| crystal | symmetry | system | theory | remark | electron effective mass [m_e] | observed |
|---|---|---|---|---|---|---|
| Zn5SSe3Te | Imm2 | -1.5% biaxial strain in the (001) plane | DFT-PBEsol | - | 0.10 | - |
| SrTiGeO5 | P21/c | -2.4% biaxial strain in the (001) plane | DFT-PBEsol | - | 1.03 | - |
| ringwoodite (magnesium orthosilicate) | - | -3% biaxial (001) strain at constant perpendicular cell length | DFT-PBE | - | 0.41 | - |
| tetragonal ordered In$_{0.5}$Ga$_{0.5}$P | No. 115 | - | DFT-PBE | - | 0.07 | In0.5Ga0.5P (alloy, F-43m): electron mass = 0.092 m_e (film, optically detected cyclotron resonance) |
| hexagonal K$_{2}$Be$_{2}$AsBi | No. 187 | - | DFT-PBEsol | doubtful: the gap is so narrow that the bands may be inverted | 0.14 | - |
| BaPbSn2O6 | P4/mmm | -1% uniaxial strain along [110] | DFT-PBE | - | 0.21 | - |
| monoclinic ordered CdS$_{0.5}$Se$_{0.375}$Te$_{0.125}$ | No. 6 | -1% axial strain in the [001] direction | DFT-PBE | doubtful: the gap is so narrow that the bands may be inverted | 0.07 | - |
| tetragonal ordered Sc$_{0.5}$Al$_{0.5}$N | No. 123 | +3% [100]/[001] shear strain | vdW-DF-C09 | - | 0.22 | - |
| HfZr3O8 | I-42m | - | DFT-PBE | - | 0.84 | - |
| monoclinic ordered GaP$_{0.75}$As$_{0.25}$ | No. 8 | +1.5% axial strain in the [010] direction | DFT-PBEsol | - | 0.08 | - |
| tetragonal TiWO$_{5}$ | No. 107 | - | vdW-DF-cx | doubtful | 0.36 | - |
| cubic thorium dioxide | No. 225 | - | DFT-PBEsol | - | 1.45 | - |
| orthorhombic ordered Sc$_{0.25}$In$_{0.5}$Al$_{0.25}$N | No. 65 | - | vdW-DF-cx | - | 0.14 | - |
| monoclinic ordered Sc$_{0.75}$In$_{0.25}$N | No. 12 | - | DFT-PBE | - | 0.41 | - |
| TiZrO4 | R-3m | - | DFT (r2SCAN) | doubtful | 2.19 | - |
| orthorhombic tantalum pentoxide | No. 25 | uniaxial [100] strain of -1.5%, laterally clamped | DFT-PBEsol | - | 0.54 | - |